Q: What does r2SCAN meta-GGA give for cubic Zn$_{4}$TeSe$_{3}$ (space group P$\bar{4}$3m, #215)?
A: The lattice constant a is 5.780 Å.

Task: estimate the GGA-PBEsol result for tetragonal BaMg$_{4}$Si$_{3}$ (space group P4/mmm, #123).
Answer: lattice constant a 4.577 Å and lattice constant c 8.539 Å
Experimentally, BaMg4Si3 (P4/mmm) has a = 4.612 Å.

Task: estimate the GGA-PBE result for tetragonal Ti$_{3}$NbN$_{4}$ (space group P4/mmm, #123).
Answer: lattice constant a 3.040 Å and lattice constant c 8.589 Å

Task: estimate the GGA-PBEsol result for Zn substituting for In in CuAu-ordered AlInAs2 (space group P-4m2) (1 in 8).
Answer: lattice constant a 4.125 Å, lattice constant c 5.867 Å, mean distance from the doped site to its 4 nearest neighbours 2.448 Å and change in volume per atom -1.532 %

Q: What does r2SCAN meta-GGA give for In2B3N5 (space group Imm2)?
A: The lattice constant a is 2.875 Å, the lattice constant b is 14.23 Å and the lattice constant c is 4.399 Å.

Q: What does GGA-PBEsol give for a two-dimensional crystal of SnO?
A: The lattice constant a is 3.781 Å and the height between the outermost atoms is 2.356 Å.

Task: estimate the GGA-PBEsol result for substitutional Zn on the Al site (ZnAl) (next to 9 Al and 5 Ru) in tetragonal Ru$_{2}$Al$_{3}$ (space group I4/mmm, #139) (1 in 15).
Answer: lattice constant a 3.068 Å, lattice constant c 14.27 Å, mean distance from the doped site to its 14 nearest neighbours 2.763 Å and change in volume per atom -0.185 %

Q: What does GGA-PBE give for substitutional Ga on the Ti site (Ga$_{\mathrm{Ti}}$) in orthorhombic TiVO$_{4}$ (space group Cmmm, #65) (1 in 4)?
A: The lattice constant a is 6.480 Å, the lattice constant b is 6.584 Å, the lattice constant c is 2.900 Å, the mean distance from the doped site to its 6 nearest neighbours is 2.001 Å and the change in volume per atom is -0.683 %.

Task: estimate the GGA-PBEsol result for substitutional Te on the As site (TeAs) in monoclinic Al$_{2}$PAs (space group Cm, #8) (under -3.6% of biaxial strain in the (11-20) plane ({110} on the underlying cubic axes), 11.1% Te).
Answer: lattice constant a 6.581 Å, lattice constant b 4.090 Å, lattice constant c 6.583 Å, mean distance from the doped site to its 4 nearest neighbours 2.628 Å and change in volume per atom 1.020 %

Task: estimate the DFT-LDA result for Ta2W2CN3 (space group Cmm2).
Answer: lattice constant a 5.644 Å, lattice constant b 5.795 Å and lattice constant c 5.005 Å

Task: estimate the GGA-PBEsol result for In substituting for Ti in BaSrTiSnO6 (space group I-4) (1 in 4).
Answer: lattice constant a 5.706 Å, lattice constant c 8.143 Å, mean distance from the doped site to its 6 nearest neighbours 2.111 Å and change in volume per atom 2.583 %

Q: What does GGA-PBEsol give for MnCo6Pt (space group P4/mmm)?
A: The lattice constant a is 3.525 Å.